Calculations on the (010) facet of AlBN2 in Cm (6.7 Å slab) with GGA-PBEsol yield an average nearest-neighbor distance of 1.560 Å, a film thickness t from the outermost nuclear positions of 5.797 Å and a minimum interatomic distance of 1.342 Å. With GGA-PBE, we obtain for the (11-20) facet of Al2PAs in R3m (15.8 Å slab) an E_vac − E_VBM of 5.58 eV. Calculations on the (110) surface of rock-salt SrTe in Fm-3m (4.8 Å film) with PW91 yield a calculated direct band gap of 2.269 eV. As measured, bulk SrTe (Fm-3m) has a smallest direct gap of 3.6 eV (optical spectroscopy). With GGA-PBE, we obtain for ferroelectric lithium niobate in R3c a D_calc of 4.518 g cm⁻³, an average nearest-neighbor distance of 1.924 Å, a unit-cell parameter a of 5.186 Å, a c lattice constant of 14.00 Å and an average distance d_avg from Nb to the 6 nearest atoms of 2.020 Å. When it is measured, the density is 4.64 g/cm³ (trigonal, X-ray density) and a = 5.148, c = 13.848 Å (powder XRD). Calculations on neutral interstitial copper in lautite (CuAsS) (24 atoms per supercell) with r²SCAN+D3(BJ) yield a N(E) within ~0.4 eV of E_F of 0.146 states/eV per atom. Calculations on MoO3 in P4/nmm with r²SCAN yield a formation energy from the elements of -2.10 eV atom⁻¹. Measurements on MoO3 (Pnma) find a formation enthalpy of -745.3 kJ/mol (298 K, Kubaschewski thermochemical tables). Calculations on the (11-20) facet of L1₁-ordered PtCu (6.8 Å slab) with GGA-PBEsol yield a surface energy γ of 2.22 J/m^2. Calculations on monoclinic GaAlO3 in C2/m with MS2 (remark: doubtful: it includes the strain energy of another functional's geometry) yield a formation energy from the elements of -2.65 eV atom⁻¹. With r²SCAN, we obtain for a neutral Cu interstitial in TlYS2 in R-3m (28-atom cell) a largest displacement magnitude among host-lattice atoms of 0.590 Å. Calculations on HfGeSi2N4O2 in P1 with GGA-PBE (remark: doubtful) yield a conduction-band effective mass of 1.06 m_0. Calculations on gallium replacing silicon in ScInSi2O7 in C2 (1 in every 6 substituted) with r²SCAN+D3(BJ)-ATM yield a net spin magnetization integrated over the cell of 1 μ_B and a largest local spin magnetic moment μ_spin of 0.329 μ_B. With GGA-PBEsol, we obtain for aluminum replacing silicon in Sn5Si3 in P-43m (1 in every 12 substituted) a unit-cell parameter a of 6.137 Å, a ⟨d_NN⟩ (dopant site, 4-fold coordination) of 2.659 Å and a relative change in mean atomic volume of 0.459 %. With GGA-PBE, we obtain for barium replacing lanthanum in LaYScAlO6 in R3 (1 in every 4 substituted) a net spin magnetization integrated over the cell of 0.927 μ_B and a largest local spin magnetic moment μ_spin of 0.083 μ_B. With PBEsol+D3(BJ), we obtain for a sheet of InGaSSe in R3m (1 layer) a formation energy from the elements of -0.43 eV atom⁻¹. Calculations on LuAl3 in P63/mmc with PET-MAD-S 1.6 (machine-learned potential) yield a volume of 18.4 Å³/atom. With r²SCAN, we obtain for the (11-20) surface of Ca2N in R-3m (5.3 Å film) a surface energy γ of 0.99 J/m^2. With SevenNet-l3i5 (machine-learned potential), we obtain for a neutral hafnium vacancy (site 3 of 3) in Hf3TiC2N2 in R3m (32-atom supercell, referenced to the pure elements) a formation energy E_f of 5.44 eV. Calculations on diiron arsenide (Fe2As) in P4/nmm with r²SCAN yield a N(E) within ~0.2 eV of E_F of 0.757 states/eV per atom, a spin polarization near the Fermi level of -32.70 % and a largest local spin magnetic moment μ_spin of 2.744 μ_B. In experiments on Fe2As (P4/nmm), the ordered moment is 2.05 μB (Cu2Sb type, for Fe, M(II) site). Calculations on the (11-20) surface of SrGaAl2As in P3m1 (4.2 Å film) with GGA-PBEsol yield a calculated band gap E_g of 0.62 eV. With GGA-PBE, we obtain for a neutral N vacancy (site 3 of 3) in B5N3As2 in R3m (40-atom cell) a N(E) within ~0.4 eV of E_F of 0.055 states/eV per atom. With GGA-PBE, we obtain for a 2D slab of Hf6Se10TeS an alloy formation energy referenced to the corresponding Hf3Se5Te and Hf3Se5S sheets of -0.324 meV/atom. Calculations on a (100) film of In2NP (about 8 Å thick (on the ordered crystal's own axes), with As for the outermost P) with DFT-LDA yield an electron affinity of 4.56 eV. Calculations on a 2D slab of Bi6Te6SeS2 with HSE (remark: doubtful: it includes the strain energy of another functional's geometry) yield an alloy formation energy referenced to the corresponding Bi2Te2Se and Bi2Te2S sheets of 2.554 meV/atom. With HSE, we obtain for the (10-10) facet of SnPb2SeTe2 in P-3m1 (11.5 Å slab) a calculated band gap E_g of 0.67 eV.